Calculated properties

orthorhombic lead gallium bromide PbGa₂Br₄ (Cmmm, no. 65) by r2SCAN+rVV10 -> calculated band gap 1.44 eV
BiI3 (Cmcm) by r2SCAN+D4 -> mean electron effective mass 0.95 electron masses
tetragonal Y-Pd-Pb compound Y₂Pd₂Pb (P4/mbm, no. 127) by GGA-PBE -> formation energy -0.84 eV per atom
K2Si2O5 (R32), gap: G0W0 by the Bethe-Salpeter equation (on r2SCAN's bands) -> binding energy of the lowest singlet exciton by the Bethe-Salpeter equation 1.255 eV, height of the first bright exciton above the lowest singlet 0.000 meV, separation of the lowest singlet from the first that isn't dark 0.000 meV, total oscillator strength of the first bright exciton 0.96 per nm³, best-polarised oscillator strength of the first bright exciton 1.4 per nm³, height of the lowest singlet exciton above the lowest triplet 173.5 meV
rhombohedral RbNaB₂Cl₈ (R3̄m, no. 166) by the Bethe-Salpeter equation (on r2SCAN's bands) -> total oscillator strength of the first bright exciton 0.53 per nm³, height of the lowest singlet exciton above the lowest triplet 486.5 meV, best-polarised oscillator strength of the first bright exciton 0.8 per nm³, binding energy of the lowest singlet exciton by the Bethe-Salpeter equation 1.651 eV, height of the first bright exciton above the lowest singlet 463 meV
wurtzite ZnO (P63mc) by an optimally tuned hybrid (PBE-based) -> tuned share of exact exchange at short range 26.7 %, spread of the Wannier function that it's tuned on 0.99 Å²
trigonal KYbPo₂ (P3̄m1, no. 164) by r2SCAN+rVV10 -> net magnetic moment 0.00 μB per atom
cubic lithium rhodium beryllium germanide LiRhBeGe (F4̄3m, no. 216) by r²SCAN -> volume 12.0 Å³ per atom
hexagonal KAs₄O₆Br (P6/mmm, no. 191) by HSE -> calculated band gap 4.29 eV
orthorhombic gallium oxide Ga₂O₃ (Cmc2₁, no. 36) by HSE -> calculated least direct gap 4.03 eV [experiment: Ga2O3 (β, monoclinic, C2/m): smallest direct gap 4.76 eV]
hexagonal sodium calcium phosphide NaCaP (P6̄2m, no. 189) by r2SCAN+rVV10, with polar phonons by Feynman's polaron -> mass of the electrons' large polaron 0.411 mₑ
Tl2YSbS4 (R-3m) by r²SCAN -> calculated band gap 0.75 eV
trigonal LiCoSeS (P3m1, no. 156), temperature: 300, bands: hse06, carriers: holes, doping: 19 by phonons at Γ and the response to a field (r2SCAN) -> static permittivity, as AMSET was given it 16.8, polar phonon's effective energy 43 meV
rhombohedral silver niobium oxide AgNbO₃ (R3̄c, no. 167) by r²SCAN -> volume 12.1 Å³ per atom [experiment: AgNbO3 (Pbcm): volume 12.15 Å³/atom (292 K, diffraction)]
monoclinic KH₄ClF₄ (C2, no. 5) by r2SCAN+rVV10 -> density 2.05 g/cm³, cohesive energy 3.32 eV/atom
orthorhombic copper zinc titanium telluride Cu₂ZnTiTe₄ (Pmn2₁, no. 31) by r²SCAN -> electronic permittivity 13.03, lowest optical vibration at Γ 37 cm⁻¹, highest vibration at Γ, with the longitudinal shift 290 cm⁻¹